Simulation summary

Na2LiRhH6 (P-3m1), -0.8% biaxial strain in the (0001) plane by r2SCAN meta-GGA → mean atomic volume 11.3 Å³ per atom
ZnO (F-43m), +2.4% uniaxial strain along [001] by DFT-LDA (remark: without LO-TO splitting) → highest Γ-point phonon frequency 419 cm-1 [experimental value: ZnO (P63mc): highest zone-centre phonon = 552 cm⁻¹ (the silent B1 mode, at 10 K, by inelastic neutron scattering, on a single crystal)]
PdNiSi2 (Cm) by MACE-MPA-0 (machine-learned potential) → modulus of rigidity (Hill average) 37.46 GPa, Young's modulus E in the Hill approximation 103.5 GPa, νH 0.382, aggregate compressional wave velocity VP 5.277 km s⁻¹, transverse sound velocity vt of the polycrystalline aggregate 2.307 km s⁻¹, Debye temperature derived from elastic moduli 329.4 K
CsCuS (Cmcm) by r2SCAN meta-GGA (remark: doubtful) → direction-averaged hole mass mh (harmonic mean) 0.600 m₀
LiAu2Si (Fm-3m) by HSE12s+SOC → theoretical energy gap 0.00 eV
Hf2ZrTiN4 (P-6m2) by r2SCAN meta-GGA → mean density of states in a window of roughly ±0.2 eV centred on EF 0.269 states/eV per atom
vacancy-ordered double perovskite Cs2PbCl6 by DFT (PBEsol) → lowest optical-branch frequency at the BZ center (negative for an imaginary mode) 44.57 cm-1
Ga2AlPSb2 (P3m1) by DFT (PBEsol) → mean atomic volume 25.7 Å³ per atom
rock-salt GaTe (Fm-3m), +4.5% shear deformation between [001] and [110] by PET-MAD-S 1.6 (machine-learned potential) → lowest optical-branch frequency at the BZ center (negative for an imaginary mode) 61.22 cm-1
LuCu2GaS4 (I-4) by DFT (PBEsol) → incompressibility 80 GPa
Ti2Ru3Al (P4/mmm), +1.2% isotropic strain within the (001) plane by SevenNet-l3i5 (machine-learned potential) → strain energy 5.023 meV atom⁻¹, average of the two in-plane principal stresses (tension taken as positive) 4.615 GPa
MgZn4S2Se3 (R3m) by r2SCAN meta-GGA → lowest optical-branch frequency at the BZ center (negative for an imaginary mode) 37.38 cm-1, mean electronic dielectric constant ε∞ 5.589, orientationally averaged refractive index in the long-wavelength limit 2.364, linear birefringence (e-ray index minus o-ray index) -0.049